DFT results

At the r²SCAN level, Ni3AgPb2Bi in Cm (on the lattice of Ni3AgSn2Bi) shows a computed band gap of 0.0 eV. According to r²SCAN, Cd2Pb4Se3S3 in No. 1 has a computed band gap of 1.3 eV. According to HSE06@PBE, PbMgS2 in P3m1 (at 2 GPa) has a computed band gap of 1.7 eV. At the r²SCAN level, BaCa3Mg4Bi4H4 in No. 107 shows a computed band gap of 0.5 eV. According to PBEsol, Sr2LaRuO6 in P-1 has a computed band gap of 0.2 eV. At the HSE06 level, TiVMo2N2 in No. 38 shows a computed band gap of 0.0 eV. According to PBEsol+SOC, wurtzite CdS in P63mc (+0.5% uniaxial strain along [1-100]) has a computed band gap of 1.0 eV. Experimentally, unstrained CdS (P63mc) has a band gap of 2.4 eV (295 K). According to DD-PBE0, SrLa2SnO6 in R3 (R3 order with 71% unlike pairs) (remark: doubtful: a label or description may not fit the structure that was computed) has a computed band gap of 5.6 eV. At the r2SCANh level, BiHBrI in No. 156 shows a computed band gap of 1.4 eV. At the r²SCAN level, CeCoAl4 in No. 63 shows a computed band gap of 0.0 eV. According to M11, SrPtO3 in P63/mmc has a computed band gap of 8.7 eV. At the r²SCAN level, AgAl in No. 63 shows a computed band gap of 0.0 eV. At the HSE06+D3(BJ) level, TiTe2 in P63mc shows a computed band gap of 0.0 eV. In the lab, TiTe2 (P-3m1) shows a band gap of 0 eV (metallic, no gap). According to HSE06, Co6CuAg in Pmm2 (at 7.5 GPa) has a computed band gap of 0.0 eV. According to LDA, Pb2MgSe3 in No. 71 ((001) biaxial strain, ε = +3%) has a computed band gap of 0.5 eV. At the HSE06 level, Mn2NiMoO6 in No. 146 (under 6 GPa) (remark: doubtful) shows a computed band gap of 0.0 eV. At the r²SCAN level, ScTi2MnO6 in R3 shows a computed band gap of 0.0 eV. According to HSE06+D3(BJ), C4H6N4O4 in R-3 (at 6 GPa) has a computed band gap of 4.0 eV. At the GW (G0W0@r2SCAN) level, AgCdHgBSe4 in I-4 (+1% uniaxial strain along [100]) shows a computed band gap of 0.8 eV. At the HSE06 level, RbKAgP in No. 11 shows a computed band gap of 1.8 eV. According to HSE06, PbGe7SeTe7 in No. 8 (uniaxial strain ε = -1.5% along [100]) has a computed band gap of 0.7 eV. At the AM05 level, HfMoSn2S8 in No. 12 shows a computed band gap of 0.0 eV. According to AM05, SnB2MoO6 in No. 148 has a computed band gap of 0.0 eV. At the HSE06 level, Mg5RhCu in P4/mmm shows a computed band gap of 0.0 eV. At the DD-RSH-CAM level, RbCdInI4Br2 in No. 5 (under biaxial strain of +1.5% in the (001) plane, other dimensions fixed) shows a computed band gap of 4.0 eV. According to HSE06, CaZnSiGeN4 in No. 82 ((001) biaxial strain, ε = -1%) has a computed band gap of 3.7 eV. According to LDA, Sb6TeO12 in No. 148 has a computed band gap of 2.8 eV. According to HSE06, LiZrRhSi in F-43m has a computed band gap of 2.2 eV. At the vdW-DF-C09 level, CoNiSi in No. 62 (under 15 GPa) shows a computed band gap of 0.0 eV. At the HISS level, TiMnCoSn in No. 216 shows a computed band gap of 1.2 eV. According to WC, anatase titania in No. 141 ((001) biaxial strain, ε = -1%) has a computed band gap of 2.2 eV. In experiments on unstrained TiO2 (anatase, I41/amd), the band gap is 3.21 eV (powder, UV-vis diffuse reflectance). At the r2SCAN+rVV10 level, lead(II) sulfide in No. 63 shows a computed band gap of 1.3 eV. In experiments on PbS (phase not stated), the band gap is 0.41 eV (direct, bulk).